DFT results

Within rigid-ion Morse (force field), SrAl2SnO6 (space group I-42m) (at 6 GPa) is found to have a volume per atom of 10.1 Å³ per atom.
Within PET-OMat-S+D3(BJ) (machine-learned potential), SeS (space group P2) (at 4.5 GPa) is found to have a volume per atom of 20.5 Å³ per atom.
EuVO2S (space group P4/mmm) was studied in MACE-MPA-0 (machine-learned potential), where its volume per atom equals 15.6 Å³ per atom.
Within GGA-PBEsol, cubic gallium monoarsenide is found to have a volume per atom of 22.7 Å³ per atom. When it is measured, the volume is 22.59 Å³/atom (diffraction).
ScSi2NbO8 (space group I-4m2) was studied in MACE-MPA-0+D3(BJ) (machine-learned potential), where its volume per atom equals 10.7 Å³ per atom.
Ba2HfPbO6 (barium hafnium lead oxide) (space group P4/mmm) was studied in GGA-PBEsol, where its volume per atom equals 15.1 Å³ per atom.
ordered LiZn0.5Cd0.5P (space group P-4m2) (+2% uniaxial deformation along [100]) was studied in CHGNet 0.3.0 (machine-learned potential), where its volume per atom equals 17.5 Å³ per atom.
AlBN2 (space group P3m1) (at p = 4 GPa) was studied in AM05, where its volume per atom equals 8.1 Å³ per atom.
Within MACE-MPA-0 (machine-learned potential), Heusler AuCuZn2 is found to have a volume per atom of 14.7 Å³ per atom. When it is measured, the volume is 14.26 Å³/atom (diffraction).
Within GGA-PBEsol, FeNi2Te4 (iron nickel telluride) (space group Fd-3m) is found to have a volume per atom of 20.6 Å³ per atom.
Within LDA, ordered HgSe0.8Te0.2 (space group I-4m2) (-1% uniaxial deformation along [001]) is found to have a volume per atom of 29.2 Å³ per atom.
lead metastannate (space group I4/m) was studied in SevenNet-l3i5 (machine-learned potential), where its volume per atom equals 17.9 Å³ per atom. Experimentally, PbSnO3 (Fd-3m) has a volume of 15.39 Å³/atom (diffraction).
Within SevenNet-l3i5 (machine-learned potential), NaAg2BiS4 (space group I-42m) is found to have a volume per atom of 26.7 Å³ per atom.
Li2MgC2O6 (space group R-3) was studied in GGA-PBEsol, where its volume per atom equals 9.1 Å³ per atom.
Within GGA-PBE, KTaS3 (potassium tantalum sulfide) (space group Pm-3m) is found to have a volume per atom of 23.0 Å³ per atom.
Within r2SCAN+rVV10, Ga2AlNAs2 (space group Imm2) is found to have a volume per atom of 17.9 Å³ per atom.